Simulation summary

HfTiSnC in P6₃mc was studied in r2SCAN, where its elastic constant (C11) equals 267 GPa, its elastic constant (C12) equals 78.8 GPa, its elastic constant (C13) equals 83.8 GPa, its elastic constant (C33) equals 275 GPa and its elastic constant (C44) equals 99.9 GPa.
Li₃Cu₄SnO₈ in C2/m was studied in r2SCAN, where its volume equals 9.7 Å³/atom.
NiTeSe2 in R-3m was studied in r2SCAN, where its states at the Fermi level equals 0.52 per eV per atom.
Within r2SCAN, Ba₂ScSbO₆ in Fm3̄m is found to have a computed least direct gap of 4.24 eV and a computed band gap with spin-orbit coupling of 4.19 eV. When it is measured, the band gap is 4.2 eV (powder, diffuse reflectance).